Calculated properties

Q: What does rev-vdW-DF2 give for alpha-SnSe [Pnma] (+0.5% uniaxial strain along [100])?
A: The atomic volume is 27.3 A^3/atom.
When unstrained SnSe (Fm-3m) is measured, the volume is 27.27 Å³/atom (diffraction).

Q: What does DFT (PBE) give for orthorhombic Cu3Co [Pmm2]?
A: The magnetization M is 0.37 μ_B/atom.

Task: estimate the DFT (PBEsol) result for hexagonal TaAs [P63/mmc].
Answer: bulk modulus 188 GPa

Task: estimate the PET-OMAD-S (machine-learned potential) result for cubic CaTiO3 [Pm-3m].
Answer: atomic volume 11.3 A^3/atom
As measured, CaTiO3 (Pnma) has a volume of 11.17 Å³/atom (298 K, diffraction).

Task: estimate the DFT (PBEsol) result for zinc blende ZnS (+1.6% biaxial strain in the (001) plane).
Answer: calculated minimum direct band gap 1.953 eV
Experimentally, ZnS (sphalerite, F-43m) has a band gap of 3.8 eV (p-type).

Q: What does DFT (PBEsol) give for rock salt VC?
A: The atomic volume is 8.8 A^3/atom.
Measurements on it find a volume of 9.14 Å³/atom (diffraction).

Q: What does SevenNet-0 (machine-learned potential) give for tetragonal Re2TeMoO12 [P4mm]?
A: The atomic volume is 14.1 A^3/atom.

Q: What does MACE-MPA-0 (machine-learned potential) give for monoclinic YGaAl2N4 [Cm]?
A: The ΔHf is -1.08 eV atom⁻¹.

Task: estimate the DFT (PBEsol) result for monoclinic InGa2AlO6 [Cm] (+1% uniaxial strain along [010]).
Answer: calculated band gap 2.17 eV

Q: What does DFT (PBE) give for zircon-type ScPO4 [I41/amd]?
A: The atomic volume is 10.8 A^3/atom.
When it is measured, the volume is 10.43 Å³/atom (diffraction).

Task: estimate the PET-MAD-S 1.6+D3(BJ) (machine-learned potential) result for InGaS2 [R3m] (remark: without LO-TO splitting).
Answer: maximum zone-center phonon frequency (no LO-TO splitting) 330 cm⁻¹

Q: What does PBE+D3(BJ) give for orthorhombic NaAlBr4 [Cmmm] (on the lattice of CuAlBr4)?
A: The ⟨dNN⟩ is 2.461 Å and the mean distance between the sodium site and the 4 closest atoms is 2.610 Å.